formula  space group  system  theory  result  measured
rock-salt MnO  Fm-3m  transition: Néel  r2SCAN+U fit to orders  Curie-Weiss temperature from energy mapping -407 K; magnon bandwidth from energy mapping 26 meV; magnon velocity from energy mapping 10.1 km/s  Curie-Weiss temperature -610 K (fcc)
trigonal NaCrTe2  P-3m1  -  PBE  net magnetic moment μ 0.8 μB/atom  saturation moment per atom 0.65 μB (single crystal, in a saturating field, 2 K, SQUID magnetometry)
orthorhombic CsAgPd2F6  Pmn21  -  r2SCAN  cell volume per atom 15 Å³ per atom  -
Ni2Fe2Tc2O9  P-3c1  -  r2SCAN+U  calculated direct band gap 1.58 eV  -
monoclinic KNO  C2/m  -  r2SCANh  calculated band-gap energy 4.7 eV  -
Ba3Y2O6  I4/mmm  -  r2SCAN  cell volume per atom 19 Å³ per atom  -
orthorhombic Rb2SnAs2  Ibam  -  HSE06  calculated direct band gap 1.87 eV  -
Bi8Te9  R-3m  -  r2SCAN+rVV10  cell volume per atom 35 Å³ per atom  volume 34.02 Å³/atom (diffraction)
orthorhombic potassium magnesium trichloride  -  -  HSE06  calculated band-gap energy 6.1 eV  -
Rb2LiAlF6  P-3m1  -  r2SCAN  ΔH_f -3.4 eV atom⁻¹  -
monoclinic BiHgO2Br  C2/c  temperature: 300, doping: 18  a constant relaxation time in r2SCAN with spin-orbit coupling  thermopower at 300 K for electron doping of 10¹⁸ cm⁻³ within the constant scattering time approximation -399 μV/K; Seebeck coefficient at 300 K and a hole concentration of 10¹⁸ cm⁻³ in the constant relaxation time approximation 617 μV/K  -
monoclinic FeVO3(TeO3)  Pm  -  PBE  volumetric mass density 2.64 g/cm^3; E_hull (compound itself excluded from the hull) 62 meV/atom; energy of cohesion 5.05 eV atom⁻¹  -
tetragonal K4CuSe3  I4/m  nonmagnetic calculation  r2SCAN  ΔH_f -1.0 eV atom⁻¹  -
tetragonal NaCaRh4As4  P4/mmm  -  r2SCAN  net magnetic moment μ 0.0 μB/atom  -
tetragonal divanadium phosphide (V2P)  P4/nmm  -  PBE  volumetric mass density 5.75 g/cm^3; E_hull (compound itself excluded from the hull) 47 meV/atom; energy of cohesion 5.51 eV atom⁻¹; total density of states (TDOS) at E_F 0.92 per eV per atom  -
cubic Pt3In7  Im-3m  -  r2SCAN  net magnetic moment μ 0.0 μB/atom  -
monoclinic iron sesquioxide (Fe2O3)  C2  -  a learned potential, at 300 K with vibrations, on a structure that the potential relaxed and DFT didn't  MLIP atomic volume at 300 K with phonon contributions 10.78 Å³ per atom  Fe2O3 (R-3c): volume 10.06 Å³/atom (diffraction)
cubic Ni3ZnN  Pm-3m  -  r2SCAN  shear modulus 77 GPa; elastic modulus 206 GPa  -
rhombohedral Y2Fe3Ir  R-3m  -  r2SCAN  maximum local magnetic moment 2.82 Bohr magnetons; volume magnetization μ_0M 0.76 T; absolute value of the spin polarization at E_F 41 %; E(lowest non-FM order) − E(FM) 129 meV per magnetic atom  -
LiBiSe2  P3m1  -  HSEsol  cell volume per atom 26 Å³ per atom  -
tetragonal BaEu2PtO5  P4/mbm  -  the free ion's multiplets  μ_eff (free f ion, 300 K) 3.1 Bohr magnetons  -
orthorhombic dichromium boride  -  -  PBE  shear modulus 184 GPa; elastic modulus 457 GPa  -
trigonal HgCd2F6  P-3m1  -  HSE06  calculated direct band gap 3.92 eV; volumetric mass density 7.30 g/cm^3; E_hull (compound itself excluded from the hull) 2 meV/atom  -
tetragonal ZrMnIr2  P4/mmm  -  r2SCAN  net magnetic moment μ 0.0 μB/atom  -